{"formula": "MnPd2Bi", "sg": "Pmma", "xc": "DFT (PBE)", "net magnetic moment μ [μB per atom]": 0.00}
{"formula": "MnVO₂F₂", "sg": "Ama2, #40", "xc": "r2SCAN meta-GGA", "net magnetic moment μ [μB per atom]": 1.00}
{"formula": "Fe₂OF₃", "sg": "Cmcm, #63", "xc": "DFT (PBE)", "remark": "not the ground state; doubtful", "net magnetic moment μ [μB per atom]": 1.50}
{"formula": "VSnS₄", "sg": "Cmmm, #65", "xc": "DFT-LDA", "net magnetic moment μ [μB per atom]": 0.15}
{"formula": "L10 NiPt", "xc": "DFT (PBE)", "net magnetic moment μ [μB per atom]": 0.55, "experiment": "Ni0.5Pt0.5 (alloy, Fm-3m): saturation moment per atom 0.22 μB (average moment per atom)"}
{"formula": "LaBiFe₂O₆", "sg": "R32, #155", "xc": "DFT (PBE)", "net magnetic moment μ [μB per atom]": 0.65}
{"formula": "Pd₂CoNiO₄", "sg": "P2/m, #10", "case": "-4.5% axial strain along [001] at fixed cross-section", "xc": "DFT (PBEsol)", "net magnetic moment μ [μB per atom]": 0.11}
{"formula": "Sr2RuSnO6", "sg": "P4/mmm", "xc": "SCAN", "remark": "not the ground state", "net magnetic moment μ [μB per atom]": 0.20}
{"formula": "KTiSe₂", "sg": "R3m, #160", "case": "-4.5% equibiaxial strain in (0001), other strain components zero", "xc": "DFT-LDA", "net magnetic moment μ [μB per atom]": 0.00}
{"formula": "Co₃AsO₄F₃", "sg": "R3, #146", "xc": "r2SCAN meta-GGA", "net magnetic moment μ [μB per atom]": 0.00}
{"formula": "FeCo₃B₂", "sg": "Fmm2, #42", "xc": "DFT-LDA", "net magnetic moment μ [μB per atom]": 0.80}
{"formula": "MnCd3O4", "sg": "Pm-3m", "xc": "DFT (PBEsol)", "remark": "not the ground state", "net magnetic moment μ [μB per atom]": 0.61}
{"formula": "K₃PdMnO₄", "sg": "Cmcm, #63", "xc": "PBE+U", "net magnetic moment μ [μB per atom]": 0.00}
{"formula": "K2AgFeH6", "sg": "P4/mmm", "xc": "AM05", "net magnetic moment μ [μB per atom]": 0.18}
{"formula": "Ti₃Ru₅", "sg": "Im3̄m, #229", "xc": "PW91", "net magnetic moment μ [μB per atom]": 0.18}
{"formula": "FePt₂Ni", "sg": "P4/mmm, #123", "case": "applied [100]–[001] shear of +0.75%", "xc": "DFT-LDA", "net magnetic moment μ [μB per atom]": 1.14}
{"formula": "CrMnP₂S₆", "sg": "C2, #5", "case": "+1.5% equibiaxial strain in (001), other strain components zero", "xc": "DFT-LDA", "net magnetic moment μ [μB per atom]": 0.70}
{"formula": "Ba₂FeMoSe₆", "sg": "I4/m, #87", "xc": "r2SCAN+rVV10", "net magnetic moment μ [μB per atom]": 0.55}
{"formula": "CeZn₅", "sg": "P6/mmm, #191", "case": "(112̄0) in-plane biaxial strain of +2.4%", "xc": "DFT (PBE)", "remark": "doubtful: the pseudopotential, basis or grid may have caused an error", "net magnetic moment μ [μB per atom]": 0.19}
{"formula": "MnCoB₂", "sg": "Pmn2₁, #31", "case": "+1% axial strain along [100] at fixed cross-section", "xc": "DFT-LDA", "net magnetic moment μ [μB per atom]": 0.49, "experiment": "unstrained Co0.5Mn0.5B (alloy, Pnma): saturation moment per atom 0.4245 μB (VSM)"}
{"formula": "BiVBr6", "case": "sheet, +1% uniaxial strain along a shortest lattice vector", "xc": "HSE06 hybrid DFT", "net magnetic moment μ [μB per atom]": 0.25}
{"formula": "Fe14CoNi", "sg": "Cmmm", "case": "+2% biaxial strain in the (001) plane", "xc": "DFT (PBEsol)", "net magnetic moment μ [μB per atom]": 2.24}
{"formula": "MnRu₂Al", "sg": "I4/mmm, #139", "case": "(001) in-plane biaxial strain of -1%", "xc": "DFT (PBEsol)", "net magnetic moment μ [μB per atom]": 0.00}
{"formula": "RhCo₄Ag", "sg": "P6̄, #174", "xc": "r2SCAN meta-GGA", "net magnetic moment μ [μB per atom]": 1.41}
{"formula": "Ba2CoVO6", "sg": "P-3m1", "xc": "PBE+U", "net magnetic moment μ [μB per atom]": 0.00}
{"formula": "RuRhCo₈", "sg": "P3m1, #156", "case": "+2% axial strain along [112̄0] at fixed cross-section", "xc": "DFT (PBE)", "net magnetic moment μ [μB per atom]": 1.30}
{"formula": "Hf₂ZrVSe₈", "sg": "P3̄m1, #164", "xc": "PBE+D3(BJ)", "net magnetic moment μ [μB per atom]": 0.09}
{"formula": "MnAu", "sg": "Pm-3m", "case": "+0.5% uniaxial strain along [001]", "xc": "DFT-LDA", "net magnetic moment μ [μB per atom]": 0.00}
{"formula": "HfVGe₂", "sg": "R3̄m, #166", "xc": "DFT (PBE)", "net magnetic moment μ [μB per atom]": 0.18}
{"formula": "Pt₃Fe₂Ni", "sg": "Pmm2, #25", "xc": "DFT (PBE)", "net magnetic moment μ [μB per atom]": 1.21}
{"formula": "MnZnSb2O7", "sg": "C2", "case": "-0.8% uniaxial strain along [010]", "xc": "r2SCAN meta-GGA", "net magnetic moment μ [μB per atom]": 0.45}
{"formula": "AlFe₃O₆", "sg": "R3, #146", "xc": "PBE+U", "net magnetic moment μ [μB per atom]": 0.50}